Computed values

* CaScPt4 (F-43m), neutral antisite platinum on the scandium sublattice (PtSc), 24-site supercell: SCAN density of states within about 0.4 eV of the Fermi energy 0.614 states/eV per atom
* GeSb2Te4 (R3m), two-dimensional crystal, number of layers: 2: DFT-LDA cleaving energy 0.4 J m-2
* Cu2WS2Se2 (Fmm2): PET-MAD-S 1.6+D3(BJ) (machine-learned potential) formation energy -0.5 eV per atom
* gamma-CuBr, (110) slab, thickness t = 6.1 Å: DFT-LDA IP 5.3 eV
* Al (Fm-3m), (001) surface, 6.0 Å film: GGA-PBEsol average nearest-neighbor distance 2.837 Å, separation of the film's two opposite outermost atomic planes 4.200 Å, minimum distance between any two atoms 2.837 Å
* Al2PAs (R3m), (11-20) surface, 17.8 Å film: PW91 IP 5.4 eV
* Mo3VS8 (Pmm2), rhenium atom occupying a molybdenum lattice site (Re_Mo) (site 1 of 3), site fraction 1/6: PBE+D3(BJ) unit-cell parameter a 3.136 Å, cell length b 11.71 Å, cell parameter along the c axis 5.438 Å, mean dopant-site bond length (CN = 6) 2.388 Å, volume change per atom -1.931 %
* hcp Ru (P63/mmc), (10-10) surface, 14.1 Å film: RPBE density of states within about 0.2 eV of the Fermi energy 1.298 states/eV per atom
* ordered GaTe0.5Se0.5 (P3m1), two-dimensional crystal, number of layers: 3: PBEsol+D3(BJ) (remark: doubtful) EA 4.6 eV
* Ta2Co (I4/mcm): GGA-PBE unit-cell parameter a 6.126 Å, cell parameter along the c axis 4.976 Å, volumetric mass density 14.97 g/cm³, average nearest-neighbor distance 2.572 Å, minimum distance between any two atoms 2.488 Å [observed: a = 6.116, c = 4.969 Å (diffraction)]
* ordered In0.4Ga0.6As (Cm), lead atom occupying an indium lattice site (PbIn) (site 2 of 2), site fraction 1/6: r2SCAN+rVV10 (remark: doubtful) ΔE_sub 1.5 eV
* V2MnFe (P4/mmm), (110) surface, 4.0 Å film: GGA-PBEsol electron work function 4.7 eV
* TiPt8 (I4/mmm), (001) slab, thickness t = 5.9 Å: GGA-PBE average nearest-neighbor distance 2.702 Å, separation of the film's two opposite outermost atomic planes 3.945 Å, minimum distance between any two atoms 2.657 Å
* Mg2ZnO3 (Immm), (001) slab, thickness t = 13.6 Å: GGA-PBE computed bandgap energy 1.4 eV
* PdPb2 (I4/mcm), (101) surface, 6.8 Å film: DFT-LDA electron work function 4.0 eV
* CsKS (F-43m), (110) surface, 5.5 Å film: GGA-PBEsol computed direct band gap 1.834 eV